Within LDA, a sheet of WMoS4 is found to have an ionization potential (IP) of 6.06 eV.
Within r²SCAN, AlGaO3 (R-3c) (remark: without LO-TO splitting) is found to have a highest optical phonon frequency at Γ of 732 cm-1.
Within PBE+U, InMnCaF7 (C2/c) is found to have a cell length a of 8.726 Å, a unit cell dimension b of 10.67 Å, a c of 7.538 Å and a β (conventional cell) of 118.5 degrees.
Within PET-OMAD-S (machine-learned potential), InSc2AlN4 (P2/m) (remark: without LO-TO splitting) is found to have a highest optical phonon frequency at Γ of 671 cm-1.
Within PBEsol, Ta2Se5 (Cmmm) is found to have a ΔE_f of -0.36 eV atom⁻¹.
VCuRbN2 (P-4m2) was studied in LDA, where its DOS near E_F (about ±0.2 eV) equals 0.501 states/eV per atom, its highest spin moment of any atom equals 0.001 μ_B and its electron spin polarization in an energy window around E_F equals -0.95 %.
Nb3MoN4 (Pmm2) (+4.5% uniaxial strain along [010]) was studied in PET-OMat-S (machine-learned potential), where its volume equals 11.1 A^3/atom.
Bi2SbTe3 (P3m1) was studied in PET-OMAD-S+D3(BJ) (machine-learned potential), where its C44 equals 40.42 GPa, its Hill-averaged Poisson ratio equals 0.324, its longitudinal sound velocity v_l (polycrystalline) equals 2.903 km s⁻¹, its speed of sound (shear waves, polycrystal) equals 1.483 km s⁻¹ and its Debye temperature (elastic) equals 157.8 K.
Within PBE+U, CrYLiO4 (P2_1/c) is found to have a ΔE_f of -2.81 eV atom⁻¹.
TaWCo6 (P-6m2) was studied in MACE-MPA-0 (machine-learned potential), where its C44 equals 90.25 GPa, its Hill-averaged Poisson ratio equals 0.304, its longitudinal sound velocity v_l (polycrystalline) equals 5.590 km s⁻¹, its speed of sound (shear waves, polycrystal) equals 2.965 km s⁻¹ and its Debye temperature (elastic) equals 431.9 K.
Within PBEsol, PbCdO3 (R32) (on the lattice of CdSnO3) is found to have a theoretical electronic band gap of 0.00 eV.
InScN2 (R-3m) was studied in PBE0, where its theoretical smallest direct gap equals 4.439 eV.
Within PET-OMAD-S (machine-learned potential), GaAl3N2As2 (Fmm2) is found to have a volume of 15.9 A^3/atom.
Within HSE06, PbOSe (P213) is found to have a theoretical electronic band gap of 0.00 eV.
NbMoCN (P3m1) (-1.2% biaxial strain in the (0001) plane) was studied in PBE, where its (0001) out-of-plane strain equals 0.567 %.
spinel cadmium chromium selenide (+2% uniaxial strain along [111]) was studied in HSE06, where its theoretical electronic band gap equals 1.10 eV. In experiments on unstrained CdCr2Se4 (Fd-3m), the band gap is 1.3 eV (300 K).
Mo4S5Se3 (Pm) (-2.4% biaxial strain in the (001) plane) was studied in GFN1-xTB (tight binding) (remark: doubtful: it relaxed to a cell whose proportions differ from the given one's by over 8%), where its theoretical smallest direct gap equals 1.339 eV.
Within r²SCAN, CuAl2 (P-3m1) is found to have a volume of 14.3 A^3/atom. Experimentally, CuAl2 (I4/mcm) has a volume of 14.96 Å³/atom (diffraction).
SnSSe (Cc) (-0.8% uniaxial strain along [010]) was studied in r²SCAN, where its volume equals 30.6 A^3/atom.
CdAl2Se2Te2 (Ama2) (C2 order with 50% unlike pairs) was studied in PBEsol, where its hole conductivity effective mass (directional harmonic mean) equals 0.284 m_0 and its energy relative to the C2 ordering with 67% unlike pairs equals 45.59 meV per atom.
Within PBE, hafnium dioxide (P4_2/nmc) is found to have a theoretical electronic band gap of 4.69 eV. As measured, HfO2 (phase not stated) has a band gap of 5.8 eV.
Within SevenNet-l3i5 (machine-learned potential), TaTiN2 (P3m1) is found to have a Hill shear modulus of 35.66 GPa, a Young's modulus (Voigt–Reuss–Hill average) of 101.4 GPa, a C11 of 260.1 GPa, a C12 of 180.1 GPa, a C13 of 204.5 GPa and a C33 of 267.3 GPa.
Within PBEsol, In2CuAg (Pmm2) is found to have a ΔE_f of 0.10 eV atom⁻¹.
Li2CdSiTe4 (I-4) (+2.25% shear strain between [100] and [001]) was studied in PW91, where its hole conductivity effective mass (directional harmonic mean) equals 0.429 m_0.